r²SCAN run on Sr2Sb2O2S3 (space group C2/m) finished: minimum first-shell coordination distance d_min of S = 2.705 Å, maximum distance from S to its first-shell neighbors = 3.354 Å
OFR2 run on Ti₂NbPd (space group Cmmm, no. 65) finished: density of states within about 0.4 eV of the Fermi energy = 0.980 states/eV per atom
rev-vdW-DF2 run on Mg₂Sc₂Au₃Zn (space group P4̄m2, no. 115) finished: ΔHf = -0.67 eV atom⁻¹
LDA (VWN) run on Pd₃Au (space group I4/mmm, no. 139), (100) biaxial strain, ε = -2.25% finished: density of states within about 0.2 eV of the Fermi energy = 1.560 states/eV per atom, mean carrier speed at the Fermi energy = 2.413 10⁵ m/s
r2SCAN+D3(BJ) run on RbNa₂SbO₄ (space group I4̄2m, no. 121), (001) biaxial strain, ε = +2% finished: cell volume per atom = 16.9 Å^3/atom
HSE06 run on CaHe₂SnF₆ (space group Fm3̄m, no. 225) finished: calculated minimum direct band gap = 8.463 eV
PBEsol run on ordered Si₀.₅Ge₁.₅N₂O (space group P1, no. 1) finished: shear sound speed (polycrystalline) = 4.017 km s⁻¹, Debye temperature (elastic) = 556.4 K
PBEsol run on ordered CsK₀.₅Rb₀.₅AuP (space group Pm, no. 6) (remark: doubtful) finished: εs = 14.1
PBEsol run on B₃AlP₃Sb (space group Cm, no. 8) finished: isotropic shear modulus μ (Hill approximation) = 89.83 GPa, Hill-averaged Young's modulus = 216.5 GPa, isotropic Poisson ratio (VRH) = 0.205, Vickers hardness predicted by an empirical model = 13.56 GPa, speed of sound (longitudinal, polycrystalline) = 8.013 km s⁻¹
HSE06+D3 run on YHTe₂ (space group P2₁/m, no. 11) finished: ρ = 4.735 g/cc, avg. NN distance rNN = 2.347 Å, unit-cell edge length a = 6.064 Å, b = 4.389 Å, lattice constant c = 9.097 Å, cell angle beta (conventional cell) = 91.40 deg
PBEsol run on Li₂SnN₂ (space group P3̄m1, no. 164) finished: wavenumber of the lowest-lying optical phonon at the Brillouin zone centre (negative if imaginary) = 253.3 cm^-1, lattice thermal conductivity at 300 K, averaged over x, y and z = 11.50 W/(m·K), lattice thermal conductivity κ⊥ (normal to c) at 300 K = 14.06 W/(m·K), lattice thermal conductivity κL along c at 300 K = 6.371 W/(m·K), average lattice thermal conductivity of the isotopically pure crystal at 300 K = 11.86 W/(m·K)
r2SCAN+D3(BJ) run on Sb₄Se₃ (space group R3̄m, no. 166), [11̄00] axis strained uniaxially by -2% finished: total energy per atom referenced to zero strain = 2.156 meV per atom, σ (uniaxial, tension positive) = -1.208 GPa
PBEsol run on Rb₂VCl₃F (space group Immm, no. 71), [001] axis strained uniaxially by +1.6% (remark: not the ground state) finished: cell volume per atom = 24.5 Å^3/atom
HSE12s run on CaLaRu₂Sn₂ (space group P4mm, no. 99), (001) biaxial strain, ε = +4.5% (remark: without LO-TO splitting) finished: ω_max(Γ) = 203 cm^-1
r²SCAN run on Ga5PAs3Sb (space group Imm2) finished: calculated energy band gap = 0.73 eV
vdW-DF-cx run on Ba₂Ir₂CoRhB₄ (space group C222, no. 21) finished: ΔHf = -0.49 eV atom⁻¹
HSE06 run on InGa₅Sb₆ (space group P3m1, no. 156), (101̄0) biaxial strain, ε = -1% finished: calculated minimum direct band gap = 0.365 eV
rVV10 run on ZrSe₂Br₂ (space group C2/m, no. 12), -3.6% biaxial strain parallel to (001), zero out-of-plane strain finished: total energy per atom referenced to zero strain = 23.00 meV per atom, average in-plane stress (σxx + σyy)/2 (tensile > 0) = -3.987 GPa
RPA@r2SCAN run on Cs₂Pt (cesium platinide) (space group Fm3̄m, no. 225) finished: ΔHf = -0.13 eV atom⁻¹
PET-OMAD-S (machine-learned potential) run on Rb₂ZnSnTe₄ (space group I4̄2m, no. 121), cell parameters taken from Rb₂ZnGeTe₄ (remark: without LO-TO splitting) finished: ω_max(Γ) = 198 cm^-1
r2SCAN+D3(BJ) run on HfTeSe₂S₂ (space group P1̄, no. 2) finished: unit-cell edge length a = 7.123 Å, b = 7.180 Å, lattice constant c = 7.519 Å, ρ = 5.799 g/cc, avg. NN distance rNN = 2.615 Å
r2SCAN-L run on CuTeF6 (space group Fm-3m) finished: cell volume per atom = 16.9 Å^3/atom
rev-vdW-DF2 run on HfGa₇ (space group Fm3̄m, no. 225) finished: cell volume per atom = 18.2 Å^3/atom
r²SCAN run on Ba₃In₂O₆ (space group I4/mmm, no. 139), (110) biaxial strain, ε = +2% finished: cell volume per atom = 17.9 Å^3/atom [experiment: unstrained Ba3In2O6 (I4/mmm): volume = 17.29 Å³/atom (diffraction)]